{"compound": "PuPt", "space_group": "Cmcm", "system": "(001) facet, 8.5 Å film", "method": "PET-OMat-S (machine-learned potential)", "surface energy [J/m^2]": 1.07}
{"compound": "MoSeTe", "space_group": "P-3m1", "system": "neutral Te vacancy (site 2 of 2), 36-atom cell", "method": "r²SCAN+rVV10", "calculated ε(lowest unoccupied) − ε(highest occupied) [eV]": 0.191}
{"compound": "Mg2NiSi", "space_group": "P63/mmc", "method": "r2SCAN", "lattice constant a [Å]": 4.095, "lattice parameter c [Å]": 8.582, "theoretical density [g/cm^3]": 3.608, "average nearest-neighbor distance ⟨dNN⟩ [Å]": 2.553, "minimum interatomic distance [Å]": 2.364}
{"compound": "germanium monosulfide", "space_group": "R3m", "system": "(11-20) facet, 9.4 Å film", "lab value": "bulk GeS (Pnma): smallest direct gap 1.7 eV (single crystal, 20 K, photoreflectance)", "method": "PBEsol", "calculated smallest valence-to-conduction band gap at the same k-point [eV]": 0.836}
{"compound": "Hf2Zr2N3", "space_group": "P-1", "system": "C-for-N substitution (next to 2 Hf and 4 Zr), 1 in 12", "method": "HSE06", "D(E) averaged from about 0.4 eV below to about 0.4 eV above EF [states/eV per atom]": 0.306}
{"compound": "In4P3As", "space_group": "P3m1", "system": "(11-20) facet, 6.3 Å film", "method": "r²SCAN+D3(BJ)-ATM", "ionization potential [eV]": 5.62}
{"compound": "Y3Sb2Te", "space_group": "P-3m1", "method": "BLYP", "D(E) averaged from about 0.2 eV below to about 0.2 eV above EF [states/eV per atom]": 0.329}
{"compound": "La5PAs4", "space_group": "Immm", "system": "(010) facet, 12.2 Å film", "method": "HSE06", "remark": "doubtful: this k-mesh is coarse for a metal", "ionization potential [eV]": 3.89}
{"compound": "Sc10Sn3Sb3", "space_group": "P-62m", "system": "neutral vacant Sn site, 32-atom cell", "method": "r2SCAN", "average displacement of first-nearest-neighbor atoms away from the defect site [Å]": -0.010, "maximum atomic displacement in the host lattice [Å]": 0.096}
{"compound": "LiYI4", "space_group": "P2/m", "system": "sheet, 2 layers", "method": "HSE06+D3", "ionization potential [eV]": 7.01}
{"compound": "AcCN2F", "space_group": "P21/m", "system": "(010) surface, 12.3 Å film", "method": "HISS", "calculated smallest valence-to-conduction band gap at the same k-point [eV]": 5.012}
{"compound": "Ru2Co", "space_group": "P-3m1", "system": "(0001) surface, 18.9 Å film", "method": "optB88-vdW", "D(E) averaged from about 0.2 eV below to about 0.2 eV above EF [states/eV per atom]": 1.508, "spin polarization P close to the Fermi level [%]": -2.60, "largest local magnetic moment (spin contribution) [Bohr magnetons]": 0.846}
{"compound": "MgHgTe2", "space_group": "I-42d", "system": "(110) facet, 11.4 Å film", "method": "HISS", "calculated smallest valence-to-conduction band gap at the same k-point [eV]": 2.388}
{"compound": "Mg4PdAl", "system": "(100) thin film, about 10 Å thick", "method": "PBEsol", "lattice constant a [Å]": 5.159, "cell length b [Å]": 6.721, "average nearest-neighbor distance ⟨dNN⟩ [Å]": 2.685, "thickness between the outermost atoms [Å]": 8.605}
{"compound": "La2AgSi3", "space_group": "Fmmm", "system": "Lu-for-La substitution (next to 4 Ag and 8 Si), 1 in 8", "method": "PBEsol", "D(E) averaged from about 0.4 eV below to about 0.4 eV above EF [states/eV per atom]": 0.393}
{"compound": "Fe2Co2Ge", "space_group": "R-3m", "system": "(0001) facet, 4.1 Å film", "method": "PBEsol", "work function Φ [eV]": 4.03}
{"compound": "gamma-vanadium dihydride", "space_group": "Fm-3m", "system": "W-for-vanadium substitution, 1 in 16", "method": "TM", "remark": "doubtful: it includes the strain energy of another functional's geometry", "substitutional energy [eV]": 1.50}
{"compound": "LaAgGa2In", "space_group": "F222", "method": "r2SCAN", "atomic volume [A^3/atom]": 21.9}
{"compound": "Hf3VSe6Te2", "space_group": "Pm", "system": "nanosheet, 1 layer", "method": "r²SCAN+D3(BJ)", "cleaving energy [J/m^2]": 0.35}
{"compound": "La2AsBi", "space_group": "R-3m", "system": "(11-20) surface, 8.9 Å film", "method": "r²SCAN+SOC", "remark": "doubtful: the gap is so narrow that the bands may be crossed or inverted", "calculated smallest valence-to-conduction band gap at the same k-point [eV]": 0.309}
{"compound": "Ba2AgZn3", "space_group": "Fmmm", "system": "Au substituting for Ag, 1 in 4", "method": "r²SCAN+SOC", "remark": "doubtful: it includes the strain energy of another functional's geometry", "substitutional energy [eV]": -1.04}
{"compound": "BaSr2Mg2In2", "space_group": "R-3m", "method": "PBEsol", "elastic constant C33 [GPa]": 22.90, "elastic constant C44 [GPa]": 17.76, "Poisson's ratio νH in the Hill approximation": 0.213, "isotropic aggregate VP [km/s]": 3.330, "polycrystalline transverse sound velocity [km/s]": 2.012, "ΘD (elastic) [K]": 203.7}
{"compound": "Ca8AuBi5", "space_group": "I-4", "system": "neutral Ca vacancy (site 1 of 2), 28-atom cell, from the pure elements", "method": "PBEsol", "E_f [eV]": 2.59}
{"compound": "BaMgSnAs2", "space_group": "Cmc2_1", "method": "N12-SX", "calculated band-gap energy [eV]": 0.00}
{"compound": "Rb2SnBr2Cl4", "space_group": "I4/mmm", "method": "r²SCAN+D3(BJ)-ATM", "static dielectric constant κ": 6.6}
{"compound": "Sr2NiGe", "space_group": "R3m", "system": "Si-for-Ge substitution, 1 in 7", "method": "HSE06", "D(E) averaged from about 0.4 eV below to about 0.4 eV above EF [states/eV per atom]": 0.612}
{"compound": "OsGa2", "space_group": "Fddd", "system": "Al substituting for Ga, 1 in 24", "method": "HSE06", "calculated largest energy gap near the Fermi level [eV]": 1.239, "calculated ε(lowest unoccupied) − ε(highest occupied) [eV]": 1.239}
{"compound": "Ag2PbSnCl6", "space_group": "R3", "system": "neutral antisite Ag on the Cl sublattice (site 2 of 2), 30-atom cell", "method": "r2SCAN", "average displacement of first-nearest-neighbor atoms away from the defect site [Å]": -0.554, "maximum atomic displacement in the host lattice [Å]": 1.551}
{"compound": "Mg2Pd3Sb", "space_group": "P-3m1", "system": "(10-10) facet, 3.9 Å film", "method": "PBEsol", "work function Φ [eV]": 3.97}
{"compound": "C15 NbCo2", "space_group": "Fd-3m", "lab value": "volume 12.95 Å³/atom (diffraction)", "method": "SevenNet-l3i5 (machine-learned potential)", "atomic volume [A^3/atom]": 12.8}
{"compound": "Pd2Au", "space_group": "I4/mmm", "system": "neutral B interstitial, 27-atom cell", "method": "HSEsol", "D(E) averaged from about 0.4 eV below to about 0.4 eV above EF [states/eV per atom]": 0.570}
{"compound": "Ca4Zr3TaN8", "space_group": "R-3m", "method": "PBEsol", "D(E) averaged from about 0.4 eV below to about 0.4 eV above EF [states/eV per atom]": 0.128}